crystal  symmetry  case  method  remark  result  experimental value
Ti3SiN2  P63/mmc  -  PBEsol  -  incompressibility 221 GPa  -
K2HgCl4  C2/m, monoclinic  -  PET-OMat-S+D3(BJ) (machine-learned potential)  -  atomic volume 28.7 Å^3/atom  K2HgCl4 (Pnma): volume = 30.60 Å³/atom (diffraction)
Ti3InN2  P63/mmc  -  SevenNet-l3i5 (machine-learned potential)  -  formation energy -1.34 eV per atom  -
PtH2Br2  Cmmm  -  rVV10  -  electronic density of states near the Fermi level (within about 0.2 eV) 0.213 states/eV per atom; G_Hill 8.87 GPa; aggregate Young's modulus Y (VRH) 24.03 GPa; Hill-averaged Poisson ratio 0.354  -
Ta3Ru  P4/mmm, tetragonal  -  HISS  -  electronic density of states near the Fermi level (within about 0.4 eV) 0.323 states/eV per atom  -
K2CdHgSb2  P-6m2  -  PBEsol  without LO-TO splitting  highest Γ-point phonon frequency 166 cm-1  -
Mg2BiSbO6  R-3  -  r2SCAN  -  lowest zone-center optical phonon frequency (negative if imaginary) 94.85 cm-1; average high-frequency dielectric constant 4.162; long-wavelength index of refraction (isotropic average) 2.040; birefringence Δn (n_e − n_o) 0.186  -
Y3LuO8  Cm, monoclinic  -  r2SCAN+D3(BJ)-ATM  doubtful: it includes the strain energy of another functional's geometry  formation energy -3.27 eV per atom  -
C15 Laves phase TaV2  -  biaxially strained by +0.8% in the (111) plane  SCAN+rVV10  -  atomic volume 14.7 Å^3/atom  unstrained TaV2 (Fd-3m): volume = 15.29 Å³/atom (diffraction)
CaSc3N  Pm-3m, cubic  -  WC  doubtful: it includes the strain energy of another functional's geometry  formation energy -0.63 eV per atom  -
ZnCdHg2Te4  P-42m, tetragonal  -  revTPSS  -  formation energy -0.22 eV per atom  -
Hf3Mo2WN6  R32, rhombohedral  -  PBEsol  -  atomic volume 12.4 Å^3/atom  -
Al4P3As  P-4m2, tetragonal  uniaxial strain ε = +1.6% along [100]  WC  -  calculated band gap 1.27 eV  -
Zn2Y2Cu2As3P  Cm, monoclinic  biaxially strained by +2% in the (001) plane  HSE06  -  calculated band gap 0.42 eV  -
RbNaH2Cl4  I422, tetragonal  -  r2SCAN  doubtful  harmonic mean of the directional hole effective masses 1.394 mₑ  -
BaMgPH  P63mc, hexagonal  biaxially strained by -3% in the (0001) plane  r2SCAN  -  static relative permittivity 11.9  -